MgCuO2 (P3m1), P3m1 order with 25% unlike pairs; r2SCAN; density of states within about 0.4 eV of the Fermi level: 0.419 states/eV per atom; spin polarisation near the Fermi level: -70.12 %; largest spin moment on one atom: 0.601 μB
ordered Cd0.5Zn0.5Te (P-4m2), uniaxially strained by -1.5% along [100], zero transverse strain; PBE; calculated smallest direct gap: 0.917 eV
InGaSbAs (R3m); r2SCAN; volume: 28.9 Å³/atom
InScZnO4 (R3m); MACE-MPA-0+D3(BJ) (machine-learned potential); shear modulus (Hill average): 49.05 GPa; Young's modulus (Hill average): 131.7 GPa; elastic constant C11: 225.1 GPa; elastic constant C12: 138.8 GPa; elastic constant C13: 83.67 GPa; elastic constant C33: 201.8 GPa
Ni2MnIn (Fm-3m), biaxial ε∥ = -2.4%, (001) plane; optB86b-vdW; density of states within about 0.2 eV of the Fermi level: 0.722 states/eV per atom; mean Fermi velocity: 4.240 10⁵ m/s; spin polarisation near the Fermi level: -36.73 %; largest spin moment on one atom: 3.503 μB; vs experimental value: unstrained Ni2MnIn (Fm-3m): ordered moment = 3.7 μB (for Mn, 15 K, XMCD)
CuInCr2Se6 (R3); PBEsol; density of states within about 0.2 eV of the Fermi level: 0.398 states/eV per atom; spin polarisation near the Fermi level: 55.05 %; largest spin moment on one atom: 2.423 μB
PbZnSTe (P4/mmm); r2SCAN; density of states within about 0.2 eV of the Fermi level: 0.283 states/eV per atom; mean Fermi velocity: 5.673 10⁵ m/s
Nb2MoRu9 (P4/mmm), pressurized to 2 GPa; r2SCAN; volume: 14.3 Å³/atom
InGa2Al3N6 (Cm), ε_[100] = -1.5%, uniaxial; PBEsol; mean electron mass: 0.24 m_e
Sc2Fe4Al3B3 (Cmcm); PBE; lattice constant a: 9.103 Å; lattice constant b: 5.218 Å; lattice constant c: 12.50 Å
Y2SSe2 (P-6m2); PBE; volume: 30.1 Å³/atom
Sb2B3N5 (R3m), ε_[0001] = +2%, uniaxial; SevenNet-l3i5 (machine-learned potential); energy relative to the unstrained cell: 5.672 meV/atom; uniaxial stress, positive in tension: 9.100 GPa
ordered Sr0.5Ca0.5CO3 (Pmc2_1), biaxial ε∥ = +1.5%, (001) plane; r2SCAN; volume: 12.5 Å³/atom; vs experimental value: unstrained Sr0.5Ca0.5CO3 (Pmc21): volume = 12.24 Å³/atom (diffraction)
Co2IrSi6 (P-3m1); PBEsol; density: 6.599 g/cm³; mean distance to the nearest neighbour: 2.296 Å; lattice constant a: 3.830 Å; lattice constant c: 9.481 Å; mean distance from the Ir site to its 8 nearest neighbours: 2.442 Å
WCo (Pm-3m); r2SCAN; density of states within about 0.4 eV of the Fermi level: 0.764 states/eV per atom; highest zone-centre vibration of the computed cell: 221.8 cm⁻¹; largest spin moment on one atom: 1.756 μB
ordered Ga0.5Al0.5N (P3m1); r2SCAN; energy relative to the Cm structure: 1.92 meV/atom
Ge2SiN4 (Pm), (001)-plane biaxial strain: +3%, cell clamped out of plane; PBEsol; mean in-plane stress, positive in tension: 12.90 GPa
Sc2AlN3 (Immm), biaxial ε∥ = +1%, (001) plane; MS2; volume: 10.6 Å³/atom
W2MoO9 (Cmmm); PET-OMAD-S (machine-learned potential); volume: 15.0 Å³/atom
ThNi2H2 (P6/mmm); PBEsol; volume: 11.0 Å³/atom; vs experimental value: volume = 10.25 Å³/atom (diffraction)
filled skutterudite LaRu4P12, biaxial ε∥ = -1.5%, (001) plane; PBEsol; volume: 15.0 Å³/atom
ordered Nb0.5Ta0.5 (Cmmm); PBEsol; density of states within about 0.2 eV of the Fermi level: 1.380 states/eV per atom; mean Fermi velocity: 5.381 10⁵ m/s
V3Ge (Pm-3m); PBEsol (remark: doubtful); mean Fermi velocity: 2.027 10⁵ m/s
ordered Cd0.25Zn0.75Te (Pm); HSE06; calculated smallest direct gap: 2.002 eV
TiWNiCu (P4mm); PET-OMat-S (machine-learned potential); elastic constant C11: 174.1 GPa; elastic constant C12: 224.8 GPa; elastic constant C13: 164.8 GPa; elastic constant C33: 246.4 GPa; elastic constant C44: 80.46 GPa
MgSiNSb (P3m1), ε_[0001] = -2%, uniaxial; RPBE; energy relative to the unstrained cell: 2.618 meV/atom; uniaxial stress, positive in tension: -2.047 GPa
delta-Pd2Al3 (P-3m1), +3% biaxial strain in the (11-20) plane; WC; calculated band gap: 0.00 eV
PtNi (Pmmn); PBEsol; calculated band gap: 0.00 eV; vs experimental value: Pt0.5Ni0.5 (alloy, disordered fcc, Fm-3m): band gap = 0 eV (a metal, no gap)
NbTi3O8 (P2/m), +1% biaxial strain in the (010) plane; MACE-MPA-0 (machine-learned potential); volume: 11.3 Å³/atom
NaMnVO4 (Pnma); PBE+U; lattice constant a: 9.721 Å; lattice constant b: 6.959 Å; lattice constant c: 5.388 Å; vs experimental value: a = 9.563, b = 6.882, c = 5.316 Å (293 K, diffraction, on the paper's own axes)
ordered Ge0.25Si0.75 (P-4m2), biaxial ε∥ = -3%, (100) plane; GFN1-xTB (tight binding); volume: 21.7 Å³/atom
SnGe3Se4 (Pm), +1.5% biaxial strain in the (001) plane; PBE0; calculated band gap: 1.93 eV